Q: What does HSE06 give for tetragonal Ca3AlN3 (calcium aluminum nitride) (P4/mmm, #123) (+2% uniaxial strain along [001])?
A: The cell volume per atom is 16 Å3/atom.

Q: What does PBEsol give for HfPdAgSn (F-43m)?
A: The cell volume per atom is 18 Å3/atom.

Task: estimate the r²SCAN result for triclinic Mg2ZnCd3Se6 (magnesium zinc cadmium selenide) (P1, #1).
Answer: bulk elastic modulus 52 GPa

Measurements on GeO2 (phase not stated) find a density of 4.28 g/cm³.
Task: estimate the r²SCAN result for α-PbO2-type germanium dioxide (Pbcn, #60).
Answer: cell parameter a 4.310 angstrom, lattice constant b 5.326 angstrom, c lattice constant 4.771 angstrom, density 6.346 g/cc, average nearest-neighbor distance ⟨dNN⟩ 1.866 angstrom and mean bond length at the Ge site for 6-fold coordination 1.893 angstrom

Q: What does PET-OMAD-S (machine-learned potential) give for monoclinic As2 Ba1 Mg2 P2 Sr3 (Cm, #8)?
A: The bulk elastic modulus is 41 GPa.

As measured, CaMoO4 (I41/a) has a volume of 12.98 Å³/atom (diffraction).
Task: estimate the r²SCAN result for tetragonal calcium molybdate (P4/nbm, #125).
Answer: cell volume per atom 13 Å3/atom

Q: What does PBEsol give for Ta2Co (I4/mcm)?
A: The electron-phonon resistivity at 300 K is 39 uOhm cm.

Q: What does HSE06 give for trigonal Au2TiF6 (gold titanium fluoride) (P-31m, #162) (remark: doubtful: it relaxed to a cell whose proportions differ from the given one's by over 8%; without LO-TO splitting)?
A: The maximum zone-center phonon frequency (no LO-TO splitting) is 611 1/cm.